Computed values

When hcp Y (space group P6_3/mmc, #194) is calculated with GGA-PBEsol, the N(E) within ~0.4 eV of E_F is 1.659 states/eV per atom.
When CoGeMn (space group P6_3/mmc, #194) is calculated with GGA-PBEsol, the magnetic moment per atom is 1.0 μB per atom. Experimentally, it has a saturation moment per atom of 0.92 μB (Ni2In type).
We ran rev-vdW-DF2 on BiSe3Sn (space group P2_1/m, #11) and found that its N(E) within ~0.4 eV of E_F is 0.412 states/eV per atom.
When GeNa4O6Si (space group Cm, #8) ((2+2) SL) is calculated with evGW0@r2SCAN, the calculated band gap is 6.7 eV.
We ran SCAN+rVV10 on LaBrClI (space group P-1) (2 + 2 superlattice) and found that its reciprocal of the direction-averaged inverse hole effective mass is 1.344 m0.
We ran vdW-DF3-opt2 on Nb2Mo5W5 (space group P2/m) (1 + 1 superlattice) (remark: doubtful: it includes the strain energy of another functional's geometry) and found that its enthalpy of formation is -0.1 eV per atom.
When Si2Ta (space group Fddd, #70) is calculated with GGA-PBEsol, the cell volume per atom is 14 Å^3/atom. When Si2Ta (P6422) is measured, the volume is 14.47 Å³/atom (diffraction).
When B3V2 (space group Cmcm, #63) is calculated with SOGGA, the cell volume per atom is 8 Å^3/atom. Measurements on B3V2 (Cmcm) find a volume of 8.41 Å³/atom (diffraction).
When Sr2InSi (space group Amm2) is calculated with PBEsol+SOC, the calculated band gap is 0.0 eV.
When L10 CoNi (space group P4/mmm) (1 + 1 superlattice) is calculated with HSE, the magnetic moment per atom is 1.3 μB per atom. Measurements on CoNi (alloy, Fm-3m) find a saturation moment per atom of 1.235 μB (magnetic induction).
When Al3CoCuNi (space group Pmma, #51) ((2+2) SL) is calculated with SOGGA (remark: doubtful: it includes the strain energy of another functional's geometry), the enthalpy of formation is -0.5 eV per atom.
When Ca2PtRhSi2 (space group P21/m) (2 + 2 superlattice) is calculated with PET-OMat-S (machine-learned potential), the cell volume per atom is 20 Å^3/atom.
We ran HSE on HfNbSSeTe2 (space group P3m1, #156) ((2+2) SL) (remark: doubtful: it includes the strain energy of another functional's geometry) and found that its enthalpy of formation is -1.0 eV per atom.
We ran r²SCAN on AgAuBaCuPt2 (space group Cccm, #66) ((1+1) SL) and found that its cell volume per atom is 20 Å^3/atom.
We ran r²SCAN on Al3AsGa3N3P2 (space group Pm, #6) ((1+1) SL) and found that its average Al nearest-neighbor distance is 1.921 Å and its average Ga nearest-neighbor distance is 2.014 Å.
When SrSiO3 (space group Pm-3m) is calculated with r²SCAN, the cell volume per atom is 10 Å^3/atom. Measurements on SrSiO3 (C2/c) find a volume of 14.87 Å³/atom (293 K, diffraction).